According to rev-vdW-DF2, ordered SnTaS2.5Se1.5 in #156 (external pressure of 3 GPa) has a density of states within about 0.4 eV of the Fermi level of 0.327 states/eV per atom. According to HSE06, Ga2SeSTe in #9 (strained +4.5% in shear between [010] and [001]) (remark: doubtful) has a mean electron effective mass of 0.38 m_e. At the MACE-MPA-0 (machine-learned potential) level, Co2Zn2CdSn in #38 shows a bulk modulus of 91 GPa. At the PBEsol level, MgTiZn in P4/nmm shows an elastic constant C33 of 106.7 GPa, an elastic constant C44 of 60.76 GPa, a Poisson's ratio (Hill average) of 0.245, a longitudinal speed of sound in a polycrystal of 5.358 km/s, a transverse speed of sound in a polycrystal of 3.115 km/s and an elastic Debye temperature of 398.3 K. According to r²SCAN, ordered Ba0.75Ca0.25TaIr in #107 (uniaxial strain ∥ [100]: +1.6%) has a lattice constant c of 15.47 Å, a density of 10.05 g/cm³, a mean distance to the nearest neighbour of 2.883 Å, a shortest distance from Ta to its first shell of neighbours of 2.567 Å, a longest distance from Ta to its first shell of neighbours of 2.592 Å and a mean transverse strain of -0.775 %. At the MACE-MPA-0 (machine-learned potential) level, Hf2PtNiGe2 in #160 (remark: without LO-TO splitting) shows a highest zone-center phonon frequency of 224 cm-1. According to PBEsol, Hf2VWNi2Si6 in #8 has a formation energy of -0.49 eV/atom. At the PBEsol level, CaPbY4O8 in #216 shows an elastic constant C44 of 44.40 GPa, a Poisson's ratio (Hill average) of 0.351, a longitudinal speed of sound in a polycrystal of 5.615 km/s, a transverse speed of sound in a polycrystal of 2.687 km/s and an elastic Debye temperature of 357.2 K. According to r²SCAN, Ge3Si2C in #8 (-2% isotropic strain within the (001) plane) has a longest distance from C to its first shell of neighbours of 2.024 Å and a strain normal to the (001) plane of 1.191 %. At the PET-OMat-S (machine-learned potential) level, TiPtGe2 in #26 (uniaxial strain ∥ [010]: +1.5%) (remark: doubtful: it relaxed to a cell whose proportions differ from the given one's by over 8%) shows an energy relative to the unstrained cell of 0.839 meV/atom and a uniaxial stress, positive in tension of 1.080 GPa. At the mBJ level, KCO2H in #63 shows an onset of strong absorption (10 per μm) of 7.357 eV, a reflectance at 589 nm of 2.908 %, a refractive index at 589 nm of 1.411, an extinction coefficient at 589 nm of 0.000, a refractive index at 193 nm of 1.570 and an extinction coefficient at 193 nm of 0.000. At the HSE06+D3 level, ordered In0.75Ga0.25Te0.5Se0.5 in #160 (+1.2% isotropic strain within the (0001) plane) shows a calculated smallest direct gap of 0.466 eV, an energy relative to the unstrained cell of 2.313 meV/atom and a mean in-plane stress, positive in tension of 0.830 GPa. At the LDA level, Hf3Te2Se in R32 (remark: without LO-TO splitting) shows a highest zone-center phonon frequency of 210 cm-1. At the HSE06+D3 level, ordered BCl0.5Br2.5 in #6 (external pressure of 2 GPa) shows a calculated band gap of 4.73 eV. According to r²SCAN, YNaGe2S4 in P2/m has a hole mass (harmonic mean over directions) of 0.530 m_e. At the TM level, Y3GaO in Pm-3m shows a formation energy of -1.51 eV/atom. At the TM level, VPd6In in P4/mmm (at 2.5 GPa) shows a calculated band gap of 0.00 eV. At the PBEsol level, Hf3NbC2Si2 in #187 shows a density of states within about 0.4 eV of the Fermi level of 0.383 states/eV per atom. According to HSE06, Ta3GeN in #63 has a calculated band gap of 0.00 eV. According to PBEsol, PtPd3Ni4 in #139 has a lowest optical phonon at the zone centre (negative if imaginary) of 103.4 cm⁻¹. At the HSE06 level, NiCuAl2 in #123 (+1% isotropic strain within the (001) plane) shows a volume of 12.6 Å³/atom. According to LDA, Ti4CoPd in #123 has a net magnetic moment of 0.00 μB/atom. At the PBEsol level, Sr5BiPO2 in #8 (using the Ba5BiPO2 cell parameters) shows a calculated smallest direct gap of 0.770 eV. According to PBEsol, Li2BaSiO4 in I-42m (on the lattice of Li2BaGeO4) has an elastic constant C13 of 45.94 GPa, an elastic constant C33 of 103.8 GPa, an elastic constant C44 of 26.42 GPa, a Poisson's ratio (Hill average) of 0.308, a longitudinal speed of sound in a polycrystal of 5.356 km/s and a transverse speed of sound in a polycrystal of 2.822 km/s. According to HSE06+D3, SO2 in #41 has a lattice constant a of 6.098 Å, a lattice constant b of 5.954 Å, a lattice constant c of 6.277 Å, a density of 1.867 g/cm³, a mean distance to the nearest neighbour of 1.423 Å and a shortest distance from S to its first shell of neighbours of 1.423 Å. As measured, it has a = 6.07, b = 5.94, c = 6.14 Å (143 K, diffraction, on the paper's own axes). As measured, SO2 (phase not stated) has a density of 1.928 g/cm³ (82 K). At the vdW-DF2 level, NiGaSi2O6 in #146 (R3-ordered, unlike-pair fraction 23%) shows a largest spin moment on one atom of 1.524 μB. At the OFR2 level, TaMoIrRh in #47 shows a calculated band gap of 0.00 eV. At the LDA level, BaCd3O4 in #65 shows a density of states within about 0.2 eV of the Fermi level of 0.143 states/eV per atom. At the PBEsol level, Nb2TaSiGe5 in #5 shows a volume of 15.6 Å³/atom. At the HSE06 level, Ge2Mg2STe3 in P4/mmm shows a calculated smallest direct gap of 0.238 eV. According to r²SCAN+rVV10, Sc2Bi2Sb2S9 in #8 has a calculated band gap of 1.20 eV. According to MACE-MPA-0 (machine-learned potential), Au4InSb3 in Cmmm (+1.5% biaxial strain in the (010) plane) has a volume of 24.4 Å³/atom.